Within r²SCAN+rVV10, SnSiTe$_{2}$ (space group Cm) is found to have a volume of 28.4 Å³/atom.
Within r²SCAN, CsSrAsO$_{3}$ (space group P2$_{1}$/c) is found to have a volume of 21.5 Å³/atom.
Within r²SCAN, CrTc$_{4}$Si$_{3}$ (space group I4/mcm) is found to have a volume of 13.1 Å³/atom.
Cu$_{6}$AlSi (space group P$\bar{6}$m2) was studied in r²SCAN, where its volume equals 11.8 Å³/atom.
As measured, VBO3 (R-3c) has a volume of 8.64 Å³/atom (diffraction). Within r²SCAN+U, calcite-type VBO$_{3}$ (space group R$\bar{3}$c) is found to have a volume of 9.0 Å³/atom.
Within r²SCAN, Zr2Ru3SiTe (space group R3m) is found to have a volume of 17.3 Å³/atom.
Ge$_{3}$Te$_{2}$ (space group P$\bar{3}$m1) was studied in r²SCAN+rVV10, where its volume equals 28.1 Å³/atom.
As measured, LaTaO4 (Cmc21) has a volume of 13.70 Å³/atom (diffraction). Within r²SCAN, LaTaO$_{4}$ (space group Pca2$_{1}$) is found to have a volume of 13.6 Å³/atom.
Within r²SCAN+rVV10, LiBiCl$_{4}$ (space group I4$_{1}$/a) is found to have a volume of 23.4 Å³/atom.
Within r²SCAN+rVV10, Ca$_{9}$Sn$_{3}$Si$_{4}$O$_{16}$I$_{8}$ (space group P1) is found to have a volume of 21.2 Å³/atom.
Ta$_{3}$Rh$_{3}$Sb$_{4}$ (space group I$\bar{4}$3d) was studied in r²SCAN, where its volume equals 19.0 Å³/atom.
K$_{2}$LiCoH$_{6}$ (space group R$\bar{3}$m) was studied in r²SCAN+rVV10, where its volume equals 11.2 Å³/atom.